First-principles data

Formula	Space group	System	Theory	Remark	Result	observed
TaV<sub>2</sub>CN<sub>2</sub>	P3m1	-	MACE-MPA-0 (machine-learned potential)	-	bulk modulus K 277 GPa	-
GeBiSbTe4	No. 3	-	PET-OMAD-S (machine-learned potential)	-	mean atomic volume 31.7 Å³/atom	-
MnFe3	C2/m	+1% biaxial strain in the (001) plane	DFT-PBE	doubtful	magnetization M 0.81 μB per atom	-
AlBN<sub>2</sub>	P-6m2	-	TPSS	-	calculated smallest direct gap 2.438 eV	-
Fe<sub>2</sub>Co<sub>3</sub>Ni<sub>3</sub>	P-4m2	(001)-plane biaxial strain: +2.25%	DFT-PBE	-	density of states N(E) averaged over approximately E<sub>F</sub> ± 0.2 eV 0.698 states/eV per atom; spin polarization P close to the Fermi level -54.37 %; maximum atom-resolved spin moment 2.892 μB	-
Li<sub>2</sub>RhIn	F-43m	-	PET-MAD-S 1.6 (machine-learned potential)	-	mean atomic volume 15.3 Å³/atom	-
HfNbSiGeO<sub>8</sub>	Cm	-	DFT-PBE	-	ρ<sub>calc</sub> 5.804 g/cc; mean NN distance 1.873 Å; a 10.65 Å; b-axis length 3.827 Å; c lattice constant 7.519 Å; lattice parameter β (conventional cell) 110.9 degrees	-
Al<sub>2</sub>PSb	P3m1	-2% [11-20] uniaxial strain	DFT-PBEsol	-	a 4.095 Å; c lattice constant 6.794 Å; ρ<sub>calc</sub> 3.527 g/cc; mean NN distance 2.443 Å; minimum distance from Sb to its nearest neighbors 2.581 Å; distance from Sb to its farthest first-shell neighbor 2.661 Å	-
Sn<sub>5</sub>Ge<sub>4</sub>Si	Cm	+3% [010] uniaxial strain	DFT (LDA)	-	density of states N(E) averaged over approximately E<sub>F</sub> ± 0.2 eV 0.090 states/eV per atom; strain energy 6.664 meV per atom; uniaxial stress σ (positive in tension) 2.564 GPa	-
Ga3Al3N4As2	Pmm2	-1% uniaxial strain along [010]	MS2	-	density of states N(E) averaged over approximately E<sub>F</sub> ± 0.4 eV 0.109 states/eV per atom	-
Cd<sub>4</sub>S<sub>2</sub>TeSe	Pmm2	ordered Pm structure with 62% unlike-atom pairs	TPSS	doubtful: it includes the strain energy of another functional's geometry	ΔE relative to the Pm ordered structure (46% unlike pairs) 4.692 meV per atom	-
Pb3Sn3S5Se	Cm	-4.5% biaxial strain in the (001) plane, other dimensions held	DFT (LDA)	-	mean biaxial stress (tension positive) -8.823 GPa	-
DyPt2Si2	No. 129	-	DFT-r2SCAN	-	calculated E<sub>gap</sub> 0.00 eV	-
Tm<sub>2</sub>Ni<sub>12</sub>P<sub>7</sub>	P-6	-	DFT-PBE	-	a 9.006 Å; c lattice constant 3.663 Å	a = 9.058, c = 3.664 Å (single crystal, single-crystal X-ray diffraction)
Ge<sub>3</sub>Sn<sub>3</sub>N<sub>8</sub>	R3	-	DFT-PBE	-	CBM effective mass 0.12 m₀	-
Cr<sub>4</sub>GaAlC<sub>2</sub>	P-6m2	+1% equibiaxial strain in (0001), other strain components zero	WC	-	density of states N(E) averaged over approximately E<sub>F</sub> ± 0.2 eV 0.891 states/eV per atom	-
WCo3	Pmmm	spins ferromagnetic	DFT-r2SCAN	-	density of states N(E) averaged over approximately E<sub>F</sub> ± 0.4 eV 0.873 states/eV per atom; spin polarization P close to the Fermi level -27.36 %; maximum atom-resolved spin moment 1.782 μB	-
TiPtS<sub>4</sub>	C2/m	with the lattice vectors of ZrPtS<sub>4</sub>	optB88-vdW	-	calculated smallest direct gap 0.502 eV	-
InGaS<sub>2</sub>	P6<sub>3</sub>mc	+3% equibiaxial strain in (0001), other strain components zero	r2SCAN+D3(BJ)	-	CBM effective mass 0.19 m₀	-
gallium arsenide	-	-2.4% equibiaxial strain in (001), other strain components zero	PW91	-	hole effective mass (harmonic mean over directions) 0.052 m₀; strain energy 12.77 meV per atom; mean biaxial stress (tension positive) -3.788 GPa	unstrained GaAs (F-43m): hole mass = 0.5 m_e (averaged)
Fe5Co4Pd	P4/mmm	-	MACE-MPA-0 (machine-learned potential)	-	bulk modulus K 191 GPa	-
RuTaO4	Cmmm	at 15 GPa	PW91	-	density of states N(E) averaged over approximately E<sub>F</sub> ± 0.2 eV 0.567 states/eV per atom	-
ferroelectric orthorhombic hafnia	-	-2% [100] uniaxial strain	DFT-PBEsol	without LO-TO splitting	highest phonon wavenumber at q = 0 (without LO–TO splitting) 740 cm⁻¹	unstrained HfO2 (P21/c): highest zone-centre phonon = 773 cm⁻¹ (Raman scattering)
PbHgS<sub>2</sub>	P-4m2	-	PET-OMat-S (machine-learned potential)	-	mean atomic volume 31.5 Å³/atom	-